Computed values

MACE-MPA-0+D3(BJ) (machine-learned potential) run on S2SeTeW2 (P3m1, No. 156), (0001) in-plane biaxial strain of -3% finished: atomic volume = 19.3 Å^3/atom
DFT-r2SCAN run on Fe2GaTi (Fm-3m, No. 225) (remark: doubtful) finished: atomic volume = 13.2 Å^3/atom; vs experiment: volume 12.54 Å³/atom (diffraction)
DFT-HSE06 run on Ba5Ga5Sn (P-6m2), +2.4% biaxial strain in the (0001) plane finished: atomic volume = 32.1 Å^3/atom
DFT-r2SCAN run on BeMgS6Zn4 (Cm, No. 8), -1% [100] uniaxial strain finished: atomic volume = 19.0 Å^3/atom
MACE-MPA-0+D3(BJ) (machine-learned potential) run on S3Sb4Se2Te (P3m1, No. 156), +0.75% [1-100] uniaxial strain finished: atomic volume = 26.5 Å^3/atom
DFT-PBEsol run on CoIn2NiSn2 (R3m, No. 160) finished: atomic volume = 19.1 Å^3/atom
DFT-HSE06 run on Ba3NbFe2S9 (P-3m1) finished: atomic volume = 22.5 Å^3/atom
DFT-r2SCAN run on CoGeNi3Si3 (R3, No. 146), (0001) in-plane biaxial strain of +3% finished: atomic volume = 11.6 Å^3/atom
DFT-r2SCAN run on Pd3V2Zn (P4/mmm, No. 123) finished: atomic volume = 14.0 Å^3/atom
DFT-PBEsol run on NaGaSTe (Ima2), at 4.5 GPa (remark: doubtful: two programs disagree under PBEsol) finished: atomic volume = 21.4 Å^3/atom
r2SCAN+rVV10 run on GaIn3As2Sb2 (Pm) finished: atomic volume = 29.8 Å^3/atom
DFT-HSE06 run on HfLiNaO6Te (R3, No. 146) finished: atomic volume = 12.6 Å^3/atom